Simulation summary

Crystal	Space group	Case	Method	Remark	Result	measured
WC2SiO8	P3	-	rev-vdW-DF2	-	density ρ 2.751 g/cm^3; mean nearest-neighbour distance 1.471 angstrom; unit-cell parameter a 4.739 angstrom; lattice parameter c 11.29 angstrom; mean first-shell distance ⟨R⟩ for the C site 1.565 angstrom	-
Zn4S3Se	P3m1	+1% equibiaxial strain in (0001)	PBE	-	mean atomic volume 21 A^3/atom	-
MgCdTe2	P3m1	under biaxial strain of +1.5% in the (0001) plane, other dimensions fixed	PBEsol	doubtful	one-third of the trace of the high-frequency dielectric tensor 6.987	-
WAs	P63mc	-	PET-MAD-S 1.6 (machine-learned potential)	-	mean atomic volume 17 A^3/atom	-
MgBeO2	P3m1	uniaxial strain ∥ [1-100]: +0.5%	PBEsol	-	static relative permittivity 11	-
molybdenum disulphide (MoS2)	-	sheet, -2% uniaxial strain along the shortest lattice vector	PBE+SOC	-	IP 5.9 eV	-
Ga4AlP2Sb3	R3m	-	PET-OMat-S (machine-learned potential)	-	mean atomic volume 26 A^3/atom	-
MgCdGa2Al2O8	Imm2	+1% uniaxial strain along [100]	PBEsol	-	mean atomic volume 11 A^3/atom	-
Mg4TeSe3	P-43m	-	r2SCAN	-	mean atomic volume 28 A^3/atom	-
KCo2Se2	I4/mmm	at 1.5 gigapascals	PBE	-	mean atomic volume 19 A^3/atom	-
InGaAl2O6	R3	-	MACE-MPA-0+D3(BJ) (machine-learned potential)	-	bulk elastic modulus 207 GPa	-
Co2NiPt2CuAl6	Pmm2	-	PBEsol	-	mean atomic volume 13 A^3/atom	-
AgAsO2	P4mm	lattice fixed to that of AgSbO2	PBE+D3(BJ)	-	mean nearest-neighbour distance 2.135 angstrom; average distance from the As site to its 4 nearest neighbors 2.037 angstrom	-
rock-salt titanium mononitride	-	-	GFN1-xTB (tight binding)	-	mean atomic volume 9 A^3/atom	volume 9.49 Å³/atom (diffraction)
Ga2AlBP4	P3m1	-	PET-OMAD-S (machine-learned potential)	-	mean atomic volume 18 A^3/atom	-
Zn2SSe	R3m	-	TPSS	doubtful: it includes the strain energy of another functional's geometry	ΔE relative to Cm 4.80 meV/atom	-